DFT results

| Compound | Symmetry | Case | Theory | Result | lab value |
|---|---|---|---|---|---|
| InCuH2O2 | P-4m2 | at 8 GPa | BLYP | mean atomic volume 10.7 A^3/atom | - |
| cesium sodium yttrium fluoride | Fm-3m | keeping the Cs2NaBiF6 lattice | PBE | mean NN distance 2.449 Å; ⟨d⟩ from the Y site to its 6 NNs 2.202 Å | - |
| InBiCr2O6 | R3 | - | HSE06 | total magnetic moment per atom 0.60 μ_B/atom | - |
| Mn2PtCo | C2/m | at a pressure of 7.5 GPa | PBEsol | DOS within ~0.2 eV of EF 1.410 states/eV per atom; mean Fermi speed 2.713 10⁵ m/s | - |
| Pb2HfSnO6 | P4mm | P4mm order with 67% unlike pairs | HSE06@PBE | computed band gap 3.54 eV | - |
| Na2Mn2AsBi | P4mm | - | PBE | formation energy -0.12 eV per atom | - |
| PZO | P4mm | -0.75% (001) biaxial strain | HSE06@PBE | computed lowest direct bandgap 3.820 eV | - |
| LaAg2In | Fm-3m | - | PET-MAD-S 1.6 (machine-learned potential) | mean atomic volume 23.3 A^3/atom | volume 22.90 Å³/atom (diffraction) |
| antifluorite dimagnesium carbide | - | - | B3LYP | computed lowest direct bandgap 2.844 eV | - |
| TaVO5 | Pm | at a pressure of 12 GPa | PET-OMat-S (machine-learned potential) | mean atomic volume 11.5 A^3/atom | TaVO5 (Pnma) at ambient pressure: volume 16.19 Å³/atom (diffraction) |
| KInHf2O6 | P4/mmm | - | PBEsol | mean atomic volume 13.4 A^3/atom | - |
| hcp copper | - | +3% strain applied along the [11-20] axis | GFN1-xTB (tight binding) | strain energy Es 1.782 meV/atom; uniaxial stress σ (positive in tension) 1.363 GPa | - |